Task: estimate the LDA result for a free-standing 2D crystal of FeS (iron(II) sulfide) (#129) (4-layer-thick film) (remark: doubtful).
Answer: work function φ 4.79 eV

Q: What does LDA give for the (100) CN₄Si₂ surface (#41) (8.3 Å thick)?
A: The ionisation energy is 6.80 eV.

As measured, VMoO5 (P4/n) has an ordered moment of 0.41 μB (for V, 2 K, neutron powder diffraction).
Q: What does PBEsol give for VMoO5 (P4/n)?
A: The DOS near EF (about ±0.4 eV) is 0.236 states/eV per atom, the spin polarization near the Fermi level is 24.54 % and the maximum local spin moment is 0.552 μ_B.

Task: estimate the HSE06@PBE result for a free-standing 2D crystal of GaInSSe (#160) (layer count 1) (remark: doubtful).
Answer: ionisation energy 6.87 eV

Q: What does r²SCAN give for AlGaO₃ (#9)?
A: The average volume per atom is 13.8 A^3/atom.

Task: estimate the PBEsol result for the (001) CoGeNiSi surface (#4) (13.6 Å thick).
Answer: DOS near EF (about ±0.2 eV) 0.406 states/eV per atom

Task: estimate the PET-OMat-S (machine-learned potential) result for a neutral molybdenum monovacancy (site 2 of 2) in Mo₂ReS₈V (#25) (supercell size: 24 atoms, reference: pure elements) (remark: doubtful: it includes the strain energy of another functional's geometry).
Answer: E_f 5.69 eV

Task: estimate the PBE+D3 result for a free-standing 2D crystal of Al₅GaSe₆ (remark: doubtful).
Answer: EA 3.55 eV

Q: What does r²SCAN give for the (10-10) surface of Ge3Si (P63mc) (3.5 Å film, hydrogen-capped)?
A: The EA is 3.18 eV.

Q: What does r²SCAN give for the (001) surface of CrB-type CaSi (Cmcm) (3.9 Å film) (remark: doubtful: it includes the strain energy of another functional's geometry)?
A: The surface energy γ is 0.91 J m-2.

Q: What does PET-OMat-S (machine-learned potential) give for Suzuki phase Cl₈MnNa₆?
A: The compression modulus is 21 GPa.

Task: estimate the PBE+U+D3(BJ) result for S₃TeZn₄ (#215).
Answer: Γ-point frequency of the computational cell's topmost phonon branch 292.0 cm⁻¹ and ΔH_mix relative to ZnTe (F4̄3m) and ZnS (F4̄3m) 48.98 meV per atom

Task: estimate the r²SCAN result for Ir₇Pt (#2).
Answer: DOS near EF (about ±0.4 eV) 0.985 states/eV per atom

Task: estimate the PBEsol result for the (010) B₂FeNi surface (#26) (11.7 Å thick) (remark: doubtful).
Answer: DOS near EF (about ±0.2 eV) 0.648 states/eV per atom

Q: What does PBEsol give for a (010)-oriented film of HfO₄W (~10 Å thick ({110} of the parent tetragonal lattice), outermost O replaced by Se)?
A: The mean distance to the closest neighbouring atom is 2.057 Å, the height difference Δz between the highest and lowest atoms is 11.07 Å and the shortest interatomic distance between a substituted site and the remainder of the film is 2.422 Å.

Task: estimate the rVV10 result for the (100) matlockite-type BrFSr surface (#129) (6.3 Å thick) (remark: doubtful: it includes the strain energy of another functional's geometry).
Answer: surface energy γ 0.67 J m-2

Task: estimate the PBE+D3(BJ) result for a free-standing 2D crystal of S₄Se₂Sn₃ (#8) (2-layer-thick film).
Answer: cleavage energy 0.35 J m-2

Q: What does r2SCAN+rVV10 give for the (100) layered perovskite KLaO₄Ti surface (5.7 Å thick)?
A: The surface energy γ is 1.18 J m-2.

Q: What does PBE+D3(BJ) give for a neutral selenium monovacancy (next to 2 Mo and 1 W) in Mo₃S₅Se₃W (#6) (supercell size: 24 atoms, reference: pure elements)?
A: The E_f is 2.90 eV.

Q: What does PBEsol give for Ag₃Cl₅Na₂ (#12)?
A: The electron effective mass m* is 0.31 m0.

Q: What does LDA give for the (11-20) surface of Cd2Zn3S4Se (R3m) (4.0 Å film) (remark: doubtful: it includes the strain energy of another functional's geometry)?
A: The surface energy γ is 0.45 J m-2.

Q: What does r2SCAN+D3(BJ) give for BiSbS3 (Cm)?
A: The a-axis length is 14.44 Å, the lattice parameter b is 3.848 Å, the cell length c is 9.264 Å, the ρ_calc is 5.532 g cm⁻³, the mean distance to the closest neighbouring atom is 2.538 Å and the β (conventional cell) is 95.26 degrees.

When bulk Mg2Sn (antifluorite, Fm-3m) is measured, the band gap is 0.33 eV (0 K).
Task: estimate the LDA result for the (111) cubic magnesium stannide surface (11.8 Å thick) (remark: doubtful: the gap is so narrow that the bands may be crossed or inverted).
Answer: computed Eg 0.10 eV

Task: estimate the PBE+D3(BJ) result for a free-standing 2D crystal of rhombohedral bismuth triiodide (2-layer-thick film).
Answer: cleavage energy 0.21 J m-2

Q: What does LDA give for a sheet of InB2N3 (R-3c) (3 layers)?
A: The EA is 3.82 eV.

Task: estimate the LDA result for a free-standing 2D crystal of Cl₆Mg₂Zn (#12) (2-layer-thick film).
Answer: EA 3.39 eV

Q: What does LDA give for the (112̄0) Al₂AsP surface (#156) (7.8 Å thick)?
A: The computed Eg is 1.73 eV.

Task: estimate the HSE06 result for a sheet of In4TeS3 (remark: doubtful).
Answer: EA 3.52 eV

Q: What does PBE give for the (100) rutile-type zirconium dioxide surface (#136) (9.8 Å thick)?
A: The ionisation energy is 7.54 eV.

Q: What does PBEsol give for the (100) Al₃As₃Ga₂P₂ surface (#44) (7.9 Å thick)?
A: The EA is 4.30 eV.

Q: What does PBE+D3(BJ) give for a free-standing 2D crystal of HfS₄Ti (#10) (layer count 1)?
A: The ionisation energy is 6.00 eV.

Task: estimate the LDA result for Hf₄S₆TaTe₄ (#164).
Answer: DOS near EF (about ±0.4 eV) 0.366 states/eV per atom